{"formula": "ordered Si0.75Ge0.25O2", "sg": "No. 5", "case": "neutral Si vacancy (site 1 of 2), 24 atoms/cell", "xc": "PBEsol+D3(BJ)", "calculated largest Eg near the Fermi energy [eV]": 2.940, "calculated ε(lowest unoccupied) − ε(highest occupied) [eV]": 1.118}
{"formula": "SSe5Sn3", "sg": "No. 156", "case": "neutral Se vacancy (site 5 of 5), 36 atoms/cell", "xc": "PBE0@PBE", "calculated largest Eg near the Fermi energy [eV]": 1.267, "calculated ε(lowest unoccupied) − ε(highest occupied) [eV]": 1.267, "experiment": "undoped SSe5Sn3 (alloy, P-3m1): optical gap = 1.41 eV (300 K, piezoreflectance)"}
{"formula": "MgSiP2O8", "sg": "Amm2", "case": "neutral O interstitial, 24-atom cell", "xc": "HSE06", "remark": "doubtful", "calculated largest Eg near the Fermi energy [eV]": 3.010}
{"formula": "rutile germanium dioxide", "sg": "No. 136", "case": "O-site N, on 1 of 16 sublattice sites", "xc": "HSE06@PBE", "calculated largest Eg near the Fermi energy [eV]": 2.858, "calculated ε(lowest unoccupied) − ε(highest occupied) [eV]": 2.858, "total spin moment per cell [Bohr magnetons]": 1, "maximum site-projected spin moment [Bohr magnetons]": 0.303, "experiment": "undoped GeO2 (rutile, P42/mnm): band gap = 4.68 eV (10 K, optical absorption)"}
{"formula": "GaAl2N3", "sg": "R3", "xc": "HSE06@PBE", "calculated largest Eg near the Fermi energy [eV]": 4.490, "calculated ε(lowest unoccupied) − ε(highest occupied) [eV]": 4.490, "experiment": "GaAl2N3 (alloy, P63mc): band gap = 4.87 eV (film, optical transmittance and reflectance)"}
{"formula": "SnGe5Se6", "sg": "Pm", "case": "neutral Ge vacancy (site 3 of 3), 24-atom cell", "xc": "r2SCAN", "calculated largest Eg near the Fermi energy [eV]": 0.474, "calculated ε(lowest unoccupied) − ε(highest occupied) [eV]": 0.000}
{"formula": "BiSb3Se3Te3", "sg": "No. 8", "case": "neutral Se vacancy (next to 3 Sb), 30 atoms/cell", "xc": "PBE0@PBE", "calculated largest Eg near the Fermi energy [eV]": 0.968, "calculated ε(lowest unoccupied) − ε(highest occupied) [eV]": 0.968}
{"formula": "ordered Cd0.8Zn0.2Se", "sg": "No. 119", "case": "Se-site P (site 1 of 3), dopant: P, 10%", "xc": "PBEsol", "calculated largest Eg near the Fermi energy [eV]": 0.483, "calculated ε(lowest unoccupied) − ε(highest occupied) [eV]": 0.000}
{"formula": "GeS4Sb2", "sg": "No. 160", "case": "S-site Se (site 2 of 4), on 1 of 16 sublattice sites", "xc": "HSE06@PBE", "remark": "doubtful: the step to a band edge, which was taken from another method's bands, may not hold here", "calculated largest Eg near the Fermi energy [eV]": 0.202, "calculated ε(lowest unoccupied) − ε(highest occupied) [eV]": 0.202}
{"formula": "ilmenite lithium niobate", "xc": "PBEsol", "calculated largest Eg near the Fermi energy [eV]": 3.920, "calculated ε(lowest unoccupied) − ε(highest occupied) [eV]": 3.920, "experiment": "LiNbO3 (ferroelectric, R3c): optical gap = 3.78 eV (direct, optical absorption)"}
{"formula": "tungsten sulfoselenide", "sg": "No. 2", "case": "Se-site Bi (site 1 of 2), on 1 of 8 sublattice sites", "xc": "HSE06", "calculated largest Eg near the Fermi energy [eV]": 0.917, "calculated ε(lowest unoccupied) − ε(highest occupied) [eV]": 0.000, "experiment": "WSeS (P3m1): optical gap = 1.84 eV (film, 1 layer, photoluminescence band centre)"}
{"formula": "LuSe2Tl", "sg": "No. 166", "xc": "r2SCAN", "calculated largest Eg near the Fermi energy [eV]": 1.286, "calculated ε(lowest unoccupied) − ε(highest occupied) [eV]": 1.286}
{"formula": "ordered GaP0.75As0.25", "sg": "No. 115", "case": "Ga-site Pb (next to 4 P), on 1 of 16 sublattice sites", "xc": "LDA", "calculated largest Eg near the Fermi energy [eV]": 0.427, "calculated ε(lowest unoccupied) − ε(highest occupied) [eV]": 0.000, "experiment": "GaP0.75As0.25 (alloy, F-43m): band gap = 2.12 eV (300 K, indirect, single-crystal epitaxial film, optical measurement)"}
{"formula": "tetragonal perovskite lead titanate", "xc": "PBEsol0", "calculated largest Eg near the Fermi energy [eV]": 3.605, "calculated ε(lowest unoccupied) − ε(highest occupied) [eV]": 3.605}
{"formula": "SSb2SeTe", "case": "ultrathin sheet", "xc": "PBEsol", "calculated largest Eg near the Fermi energy [eV]": 0.883, "calculated ε(lowest unoccupied) − ε(highest occupied) [eV]": 0.883}
{"formula": "LaO6Y3", "sg": "No. 156", "case": "Y-site Lu (site 1 of 3), on 1 of 12 sublattice sites", "xc": "r2SCAN+D3(BJ)-ATM", "calculated largest Eg near the Fermi energy [eV]": 4.528, "calculated ε(lowest unoccupied) − ε(highest occupied) [eV]": 4.528}